With PET-OMAD-S+D3(BJ) (machine-learned potential), we obtain for XeF4 (space group I4/m) (at 2 GPa) (remark: without LO-TO splitting) a highest optical phonon frequency at Γ of 524 cm^-1.
Calculations on ZrTiV3Ni (space group R3m) with PET-OMat-S (machine-learned potential) (remark: without LO-TO splitting) yield a highest optical phonon frequency at Γ of 321 cm^-1.
With LDA, we obtain for CBrN (space group R3m) (remark: without LO-TO splitting) a highest optical phonon frequency at Γ of 2203 cm^-1. In experiments on CBrN (Pmmn), the highest zone-centre phonon is 2190 cm⁻¹ (polycrystal, 78 K, Raman).
With PBEsol, we obtain for 15R-ZnS (space group R3m) (remark: without LO-TO splitting) a highest optical phonon frequency at Γ of 338 cm^-1. Measurements on ZnS (F-43m) find a highest zone-centre phonon of 277 cm⁻¹ (Raman scattering at room temperature).
With PET-MAD-S 1.6 (machine-learned potential), we obtain for B4PNSb2 (space group Pmm2) (remark: without LO-TO splitting) a highest optical phonon frequency at Γ of 812 cm^-1.
With MACE-MPA-0 (machine-learned potential), we obtain for BeAg2VSe4 (space group I-4) (remark: without LO-TO splitting) a highest optical phonon frequency at Γ of 393 cm^-1.
With MACE-MPA-0 (machine-learned potential), we obtain for CeYCu4In2 (space group P4/mmm) (remark: without LO-TO splitting) a highest optical phonon frequency at Γ of 163 cm^-1.
With PET-OMat-S (machine-learned potential), we obtain for CaIn2Se4 (space group P-42m) (remark: without LO-TO splitting) a highest optical phonon frequency at Γ of 211 cm^-1.
Calculations on AgHg2GaTe4 (space group I-4) with r²SCAN (remark: without LO-TO splitting) yield a highest optical phonon frequency at Γ of 200 cm^-1.
Calculations on CaSnN2 (space group P4/nmm) with MACE-MPA-0 (machine-learned potential) (remark: without LO-TO splitting) yield a highest optical phonon frequency at Γ of 610 cm^-1.
With EAM (force field), we obtain for Ag2PdAl3 (space group P3m1) (remark: doubtful: it relaxed to a cell whose proportions differ from the given one's by over 8%; without LO-TO splitting) a highest optical phonon frequency at Γ of 268 cm^-1.
With PBEsol, we obtain for C15 ZrCo2 (space group Fd-3m) (+1.5% biaxial strain in the (001) plane, other dimensions held) (remark: without LO-TO splitting) a highest optical phonon frequency at Γ of 290 cm^-1.
With SevenNet-l3i5 (machine-learned potential), we obtain for Cd4Bi3SbO14 (space group C2/m) (remark: without LO-TO splitting) a highest optical phonon frequency at Γ of 738 cm^-1.
With PET-OMat-S (machine-learned potential), we obtain for MoNi3Ag4 (space group R3m) (remark: without LO-TO splitting) a highest optical phonon frequency at Γ of 254 cm^-1.
Calculations on CuIn2PSe2 (space group I-4m2) with SevenNet-0 (machine-learned potential) (remark: without LO-TO splitting) yield a highest optical phonon frequency at Γ of 285 cm^-1.
With r²SCAN, we obtain for Au2CdGeS4 (space group I-42m) (remark: without LO-TO splitting) a highest optical phonon frequency at Γ of 348 cm^-1.